Calculated properties

PET-OMat-S (machine-learned potential) run on rock-salt hafnium(III) nitride, +1.2% (001) biaxial strain finished: atomic volume = 11.9 Å^3/atom; vs expt.: unstrained HfN (Fm-3m): volume = 11.53 Å³/atom (diffraction)
PBE run on ordered PtS₁.₂₅Se₀.₇₅ [No. 6] finished: N(E) within ~0.4 eV of EF = 0.166 states/eV per atom
PBE+D3(BJ) run on CuSn₃O₄ [No. 99] (remark: not the ground state) finished: N(E) within ~0.2 eV of EF = 0.220 states/eV per atom, spin polarization near the Fermi level = -0.08 %, largest atomic spin magnetic moment = 0.449 μ_B
HSE06@PBE run on LaLuAl₂O₆ [No. 123], at a pressure of 2.5 GPa finished: calculated minimum direct band gap = 5.475 eV
PBE+U run on Sr₄TiCr₂O₁₀ [No. 44] finished: atomic volume = 12.6 Å^3/atom
vdW-DF run on lead(II) zirconate (PbZrO₃) [No. 38], -3% (001) biaxial strain finished: calculated minimum direct band gap = 3.117 eV
WC run on β′-AgZn [No. 221], uniaxial strain ε = +0.5% along [111] finished: N(E) within ~0.2 eV of EF = 0.251 states/eV per atom, mean magnitude of the group velocity on the Fermi surface = 14.00 10⁵ m/s
PBEsol run on magnesium metaphosphate (MgP₂O₆) [No. 15] finished: atomic volume = 11.3 Å^3/atom
PBEsol run on CdHgPBr [No. 25], at a pressure of 8 GPa finished: a = 4.528 Å, lattice constant b = 4.511 Å, lattice constant c = 4.714 Å, calculated density = 7.309 g/cm³, nearest-neighbor distance averaged over all atoms = 2.466 Å, min. Cd–1NN distance = 2.425 Å
MACE-MPA-0+D3(BJ) (machine-learned potential) run on ordered Al₀.₅In₀.₅N [No. 156] finished: Voigt–Reuss–Hill shear modulus = 76.14 GPa, Young's modulus (Voigt–Reuss–Hill average) = 197.2 GPa, elastic constant C11 = 261.7 GPa, elastic constant C12 = 109.9 GPa, elastic constant C13 = 88.86 GPa, elastic constant C33 = 353.3 GPa
SevenNet-l3i5 (machine-learned potential) run on Fe2PtNi [Pmmm] (remark: doubtful: it relaxed to a cell whose proportions differ from the given one's by over 8%; without LO-TO splitting) finished: ω_max(Γ) = 281 1/cm
PBE run on AgBiSbCl [No. 160], at a pressure of 1 GPa finished: hole effective mass (harmonic mean over directions) = 0.522 mₑ
PBE run on Mg3ZnSe4 [R-3m], +6.75% shear strain between [0001] and [1-100] finished: E_strain = 12.45 meV atom⁻¹, τ_shear = 2.823 GPa
PBEsol run on InGaAlSb₃ [No. 8] finished: transverse wave speed cT in a polycrystalline solid = 2.259 km s⁻¹, Debye temperature ΘD from the average sound velocity = 239.2 K
PBEsol run on Sb₂B₃N₅ [No. 160], uniaxial strain ε = +1% along [0001] finished: atomic volume = 9.5 Å^3/atom
MS2 run on MgCdZn2O4 [Amm2], -1.2% biaxial strain in the (001) plane finished: CBM effective mass = 0.18 mₑ
HSE06@PBE run on SrBiSe₂F, isolated sheet, constrained to the SrBiS₂F lattice finished: IP = 5.19 eV
PET-OMAD-S+D3(BJ) (machine-learned potential) run on Mo4S3Se5 [Pm] finished: atomic volume = 17.9 Å^3/atom
B3LYP run on alpha-PbO2-type germanium(IV) oxide [No. 60] finished: calculated minimum direct band gap = 3.543 eV; vs expt.: GeO2 (rutile, P42/mnm): band gap = 4.6 eV
WC run on BaCa2As2 [Cmc21] finished: calculated minimum direct band gap = 0.874 eV
r2SCAN run on ordered PbS₀.₂₅Se₀.₇₅ [No. 187] finished: a = 5.134 Å, lattice constant c = 12.31 Å, calculated density = 6.486 g/cm³, nearest-neighbor distance averaged over all atoms = 2.964 Å
PBE run on Ga2SeTe2, sheet finished: N(E) within ~0.2 eV of EF = 0.381 states/eV per atom
LDA run on VNb2CN2 [P-6m2] finished: E_form = -1.24 eV per atom
RPBE run on Ag₃IBr₂ [No. 164] finished: CBM effective mass = 0.20 mₑ